{"formula": "cubic Cl6Cs2LaRb", "sg": "Fm-3m, #225", "xc": "revPBE", "remark": "doubtful: it includes the strain energy of another functional's geometry", "energy of formation [eV/atom]": -2.2}
{"formula": "tetragonal Ba2O6SnTi", "sg": "P4/mmm, #123", "case": "P4/mmm before relaxation", "xc": "DFT-LDA", "remark": "doubtful: it includes the strain energy of another functional's geometry", "energy of formation [eV/atom]": -3.1}
{"formula": "orthorhombic C2Ge2Si3Sn", "sg": "Amm2, #38", "xc": "DFT (PBEsol)", "energy of formation [eV/atom]": 0.4}
{"formula": "tetragonal GeRuTa", "sg": "P4/nmm, #129", "xc": "MACE-MPA-0 (machine-learned potential)", "energy of formation [eV/atom]": -0.1}
{"formula": "tetragonal LiNbO4V", "sg": "P4_322, #95", "xc": "DFT-LDA", "remark": "not the ground state; doubtful: it includes the strain energy of another functional's geometry", "energy of formation [eV/atom]": -2.6}
{"formula": "cubic NiO2", "sg": "Fd-3m, #227", "xc": "DFT (PBE)", "energy of formation [eV/atom]": -0.7}
{"formula": "NbBi", "sg": "I41md", "xc": "DFT (PBE)", "energy of formation [eV/atom]": 0.3}
{"formula": "pyrite IrO2", "xc": "r2SCAN meta-GGA", "energy of formation [eV/atom]": -0.9, "experiment": "IrO2 (tetragonal, P42/mnm): formation enthalpy -242 kJ/mol"}
{"formula": "FeOCl", "case": "sheet", "xc": "DFT (PBE)", "remark": "not the ground state; doubtful: it includes the strain energy of another functional's geometry", "energy of formation [eV/atom]": -0.9}
{"formula": "orthorhombic CaO4S", "sg": "Pmn2_1, #31", "xc": "PW91", "remark": "doubtful: it includes the strain energy of another functional's geometry", "energy of formation [eV/atom]": -2.3, "experiment": "CaO4S (orthorhombic, Cmcm): formation enthalpy -1434.1 kJ/mol (298 K)"}
{"formula": "Cu2InAlO4", "sg": "P-3m1", "xc": "DFT (PBE)", "energy of formation [eV/atom]": -1.5}
{"formula": "rhombohedral AuCu3Sb2Sr", "sg": "R3m, #160", "xc": "MACE-MPA-0 (machine-learned potential)", "energy of formation [eV/atom]": -0.3}
{"formula": "hexagonal Mo2N3Ta", "sg": "P6_3/mmc, #194", "xc": "DFT (PBEsol)", "energy of formation [eV/atom]": -0.8}
{"formula": "tetragonal GaSb", "sg": "P4/mmm, #123", "xc": "DFT (PBEsol)", "energy of formation [eV/atom]": 0.1, "experiment": "GaSb (ZnS type, F-43m): formation enthalpy -41.7 kJ/mol (298 K)"}
{"formula": "InSbSeTe2", "case": "2D slab", "xc": "DFT (PBEsol)", "remark": "doubtful: it includes the strain energy of another functional's geometry", "energy of formation [eV/atom]": -0.2}
{"formula": "orthorhombic HfMoSi4", "sg": "Cmme, #67", "xc": "optB88-vdW", "energy of formation [eV/atom]": -0.3}
{"formula": "In3P2Sb", "sg": "P3m1", "xc": "DFT (PBEsol)", "energy of formation [eV/atom]": -0.1}
{"formula": "orthorhombic CoFeO8Sb2", "sg": "Imm2, #44", "xc": "PBE+U", "energy of formation [eV/atom]": -1.7}
{"formula": "monoclinic O8TiV3", "sg": "P2/m, #10", "xc": "SCAN", "remark": "doubtful: it includes the strain energy of another functional's geometry", "energy of formation [eV/atom]": -2.8}
{"formula": "triclinic CoO16V8Zn3", "sg": "P1, #1", "xc": "PBE+U", "energy of formation [eV/atom]": -2.3}
{"formula": "hexagonal GeSe2", "sg": "P6_3/mmc, #194", "xc": "rev-vdW-DF2", "energy of formation [eV/atom]": 0.0, "experiment": "GeSe2 (P21/c): formation enthalpy -102 kJ/mol (by combustion calorimetry in fluorine)"}
{"formula": "ZrTiSi4", "sg": "F222", "xc": "DFT (PBE)", "energy of formation [eV/atom]": -0.5}
{"formula": "monoclinic GeP4Si2", "sg": "P2_1/m, #11", "xc": "PET-OMat-S (machine-learned potential)", "energy of formation [eV/atom]": 0.1}
{"formula": "tetragonal Cu2HgNi", "sg": "P4/mmm, #123", "xc": "MACE-MPA-0 (machine-learned potential)", "energy of formation [eV/atom]": 0.1}